PET-MAD-S 1.6+D3(BJ) (machine-learned potential) run on Li2BiSbO6 (R3) finished: atomic volume = 11 Å³ per atom
PET-MAD-S 1.6+D3(BJ) (machine-learned potential) run on orthorhombic LuLaO3 (#62) finished: atomic volume = 14 Å³ per atom
PET-OMAD-S (machine-learned potential) run on tetragonal Y6SiC2Pb (#123) finished: atomic volume = 22 Å³ per atom
WC run on tetragonal In (#139), pressurized to 2 GPa finished: atomic volume = 25 Å³ per atom [experimental value: In (I4/mmm) at ambient pressure: volume = 26.02 Å³/atom (diffraction)]
SevenNet-0 (machine-learned potential) run on rhombohedral Al4InCuS8 (#160), under biaxial strain of -1.5% in the (11-20) plane finished: atomic volume = 18 Å³ per atom
GFN1-xTB (tight binding) run on trigonal AlGa3In2P6 (#156) finished: atomic volume = 23 Å³ per atom
PBE+U run on monoclinic Gd2SeCl4 (#15) finished: atomic volume = 26 Å³ per atom
PBEsol run on In3GaN4 (P3m1) finished: atomic volume = 14 Å³ per atom
MACE-MPA-0 (machine-learned potential) run on NbMoN2 (P3m1), at 8 GPa finished: atomic volume = 12 Å³ per atom
PET-MAD-S 1.6 (machine-learned potential) run on hexagonal Mo2NbN3 (#194) finished: atomic volume = 10 Å³ per atom
PBE run on LaAsTe3 (P21/m), -1.5% uniaxial strain along [100] finished: atomic volume = 31 Å³ per atom
PBE run on hexagonal ZrCo6SiGe5 (#183) finished: atomic volume = 13 Å³ per atom
optB88-vdW run on In4P3Cl3 (P-1), -1% biaxial strain in the (001) plane finished: atomic volume = 25 Å³ per atom
PBE+D3 run on orthorhombic ordered Cd0.5Zn0.5S0.5Se0.5 (#25) finished: atomic volume = 24 Å³ per atom
PBE run on rhombohedral In2Sc2YN5 (#160) finished: atomic volume = 13 Å³ per atom
rev-vdW-DF2 run on hexagonal ordered W0.5Mo0.5Te2 (#187) finished: atomic volume = 25 Å³ per atom
MACE-MPA-0+D3(BJ) (machine-learned potential) run on trigonal ordered W0.25Mo0.75S1.75Te0.25 (#156), under biaxial strain of -2% in the (0001) plane finished: atomic volume = 18 Å³ per atom
PBEsol run on Mg4IBr7 (Cm) finished: atomic volume = 27 Å³ per atom
PBE run on trigonal InZr2S3 (#164), pressurized to 0.5 GPa finished: atomic volume = 22 Å³ per atom
PET-OMAD-S (machine-learned potential) run on monoclinic PbGeO3 (#8), -1% [100] uniaxial strain finished: atomic volume = 15 Å³ per atom [experimental value: unstrained PbGeO3 (R-3): volume = 17.08 Å³/atom (293 K, diffraction)]
PET-MAD-S 1.6 (machine-learned potential) run on rhombohedral Al2Sc5N7 (#166), -1% [0001] uniaxial strain finished: atomic volume = 10 Å³ per atom
PBE run on hexagonal Ru (#194) finished: atomic volume = 14 Å³ per atom
vdW-DF-cx run on ZrNCl (R-3m), at 3 GPa finished: atomic volume = 16 Å³ per atom [experimental value: ZrNCl (R-3m) at ambient pressure: volume = 17.29 Å³/atom (diffraction)]
PBEsol run on cubic Cs2GeCl6 (#225), under biaxial strain of -1.5% in the (001) plane finished: atomic volume = 29 Å³ per atom [experimental value: unstrained Cs2GeCl6 (Fm-3m): volume = 29.56 Å³/atom (diffraction)]